Measurements on FeAsO4 (P21/c) find an ordered moment of 4.01 μB (for Fe, 4.2 K, time-of-flight neutron powder diffraction). With LDA, we obtain for ferric arsenate (P-1, no. 2) a max. atomic spin moment ms of 4.048 μ_B.
With PBEsol, we obtain for a silver-on-zinc substitution in CaMgZn2Al2 (P-3m1, no. 164) (1 in every 12 substituted) a substitution energy E_sub of -0.15 eV.
With mBEEF, we obtain for the RuRh4(001) surface (I4/m, no. 87) (3.8 Å thick film) an E_vac − EF of 5.17 eV.
With r2SCAN+D3(BJ), we obtain for a phosphorus-on-oxygen substitution in Sr2CoO2Br2 (I4/mmm, no. 139) (1 in every 10 substituted) a spin polarization near EF of -43.06 %, a total spin magnetic moment of the cell of 14 μ_B and a max. atomic spin moment ms of 2.495 μ_B.
With PBEsol, we obtain for Rb2Ag2HfTe4 (C222, no. 21) a volume of 33.5 Å³ per atom.
Calculations on the Zr3PtN(110) surface (Cmcm, no. 63) (6.4 Å thick film) with PBEsol yield a density of electronic states g(E) within roughly 0.2 eV on either side of the Fermi level of 0.684 states/eV per atom.
Calculations on a neutral zirconium vacancy in ZrSnPtS6 (Cm, no. 8) (36-atom cell, μi = μi(pure element)) with rVV10 yield an E_f of 7.30 eV.
With MACE-MPA-0 (machine-learned potential), we obtain for a sodium-on-molybdenum substitution in Mo3Al2C (P4132, no. 213) (1 in every 12 substituted) a substitution energy E_sub of 2.36 eV.
Calculations on the (010) surface of Pd2B (Pnnm) (7.6 Å film) with PBEsol yield an E_vac − EF of 4.67 eV.
Calculations on Zn substituting for Cu in HCuOF (P21/c) (1 in 8) with HSE06 yield a calculated widest band gap in the vicinity of the Fermi level of 4.142 eV, a calculated energy separation between the highest filled and lowest empty states of 4.142 eV, a total spin magnetic moment of the cell of 1 μ_B and a max. atomic spin moment ms of 0.800 μ_B.
With HSE06, we obtain for a silver-on-ruthenium substitution (site 3 of 5) in Ru3Rh (P-6m2, no. 187) (11.1% Ag doping) a density of electronic states g(E) within roughly 0.4 eV on either side of the Fermi level of 0.693 states/eV per atom.
With HSE06, we obtain for a neutral titanium vacancy in Zr4TiNbN6 (P3m1, no. 156) (48-atom supercell) a density of electronic states g(E) within roughly 0.4 eV on either side of the Fermi level of 0.270 states/eV per atom.